Simulation summary

Within r²SCAN, AuSeY2 [Cmcm, #63] is found to have a net spin moment of 0.00 μ_B/atom.
Within r2SCAN+rVV10, Al2SSi [I-42d, #122] is found to have a surface energy γ of the (001) face with its energetically favored termination of 1.111 J/m2.
Ba7BiO16 [P1, #1] was studied in PBE0, where its net spin moment equals 0.00 μ_B/atom.
F4MoTl [C2/c, #15] was studied in r2SCAN+U, for its lowest face, where its surface energy equals 0.26 J/m2 and its E_vac − E_VBM for this surface equals 5.22 eV.
HgMg2S3 [Cmc2_1, #36] was studied in r2SCAN+rVV10, where its mean atomic volume equals 23.4 Å3/atom.
Within band alignment (HSE06, as a correction to r2SCAN+rVV10), PPdS (100) [Pbcn, #60] is found to have a HSE06 driving force for photocatalytic H₂ evolution at pH 7 of -0.26 eV, an E(O₂/H₂O) − E_V (HSE06, pH 7) of 0.79 eV and a lower of the HER and OER driving forces at pH 7 for the most stable facet (HSE06) of -0.26 eV.
Be35CuSe36 [Cm, #8] was studied in r²SCAN, where its heat of formation equals -0.83 eV/atom.
Within r²SCAN, C5Nb18Si6Zn [C2/m, #12] (nonmagnetic calculation) is found to have a heat of formation of -0.57 eV/atom.
Within HSE, SrGeSe2 [P21/c] is found to have a heat of formation of -1.23 eV/atom.
Ag8Cu8Se32Sn7WZn8 [I-4, #82] was studied in r2SCAN+rVV10 (remark: the magnetic order is undecided), where its maximum magnetic moment on an individual atom equals 1.06 μ_B, its saturation magnetic polarisation J_s equals 0.01 T and its energy advantage of parallel spin alignment over the best alternative arrangement equals 0.0 meV per magnetic atom.
N4NbZr3 (100) [Pm-3m, #221] was studied in r²SCAN, where its γ_surf equals 1.55 J/m2.
Within r2SCAN+rVV10, Cu2KSe4V [Ama2, #40] is found to have a mean atomic volume of 24.0 Å3/atom. When Cu2KSe4V (Ama2) is measured, the volume is 24.37 Å³/atom (293 K, diffraction).
The (210) surface of Ga(SH)S [Pna21] was studied in r2SCAN+rVV10, where its semilocal electron affinity χ = E_vac − E_C equals 3.67 eV and its ionisation potential from a semi-local functional equals 6.63 eV.
Within r²SCAN, FeO6PdSr2 [R-3, #148] is found to have a ρ of 6.13 g/cm³, an energy relative to the most stable decomposition products of 39 meV per atom, a cohesive energy E_c of 4.86 eV/atom and a DOS at the Fermi level of 0.17 per eV per atom.
tetragonal InTe2Tl (110) was studied in band alignment in G0W0 (on r2SCAN's bands) (remark: about 1.0 eV more on a face of like energy), where its IP (G0W0, most stable surface) equals 5.02 eV and its E_vac − E_CBM (G_0W_0) equals 3.84 eV.
The (001) surface of Rb2NiO2 [I4/mmm] was studied in r²SCAN, where its γ_surf equals 0.21 J/m2.